[MGGAC] Ta3Pd (space group Cmmm), at 8 gigapascals: calculated VBM–CBM gap = 0.00 eV
[HSE06] Tl2MnGeTe4 (space group I-42m): calculated VBM–CBM gap = 0.98 eV
[HSE06] ScAgTeSe (space group P2/m): calculated VBM–CBM gap = 0.91 eV
[HSEsol] InTe2 (space group P-3m1), +0.5% biaxial strain in the (10-10) plane: calculated VBM–CBM gap = 0.00 eV
[LDA (VWN)] alpha-lead(II) oxide, uniaxially strained by +1% along [110]: calculated VBM–CBM gap = 1.21 eV; vs lab value: unstrained PbO (α, P4/nmm): band gap = 1.96 eV (direct)
[evGW0@r2SCAN] Sn2HfF8 (space group C2/m), (001) in-plane biaxial strain of -0.75%: calculated VBM–CBM gap = 6.70 eV
[LDA] BaZnCd6 (space group P4/mmm), (110) in-plane biaxial strain of -1%: calculated VBM–CBM gap = 0.00 eV
[PBEsol+DMFT] NiCo4Ge2 (space group R-3m), (0001) in-plane biaxial strain of -1.5%: calculated VBM–CBM gap = 0.00 eV
[rSCAN] CrB-type NbB (space group Cmcm), +2% uniaxial strain along [100]: calculated VBM–CBM gap = 0.00 eV; vs lab value: unstrained NbB (Cmcm): band gap = 0 eV (a metal, no gap)
[HSE06] Hf2TiSiC4 (space group P3m1), 20% unlike-species pairs, P3m1 ordering: calculated VBM–CBM gap = 1.60 eV
[LDA] ilmenite-type magnesium metagermanate, uniaxially strained by +0.5% along [0001]: calculated VBM–CBM gap = 3.96 eV; vs lab value: unstrained MgGeO3 (Pbca): optical gap = 5.68 eV (polycrystal, 295 K, diffuse reflectance)
[rMGGAC] W2MoS4Te2 (space group P3m1) (remark: doubtful: the gap is so narrow that the bands may be crossed or inverted): calculated VBM–CBM gap = 0.14 eV
[TASK] ordered CsTa0.25Nb0.75N2 (space group P-4): calculated VBM–CBM gap = 2.46 eV
[HSE06] ZrNbCN (space group Pmma), (001) in-plane biaxial strain of -0.5%: calculated VBM–CBM gap = 0.00 eV
[HSE06] ordered Cs2.5K0.5Sb (space group P-6m2): calculated VBM–CBM gap = 0.51 eV
[HSE06+D3] C14H6Mn2O6 (space group P-1), at 1.5 gigapascals: calculated VBM–CBM gap = 3.93 eV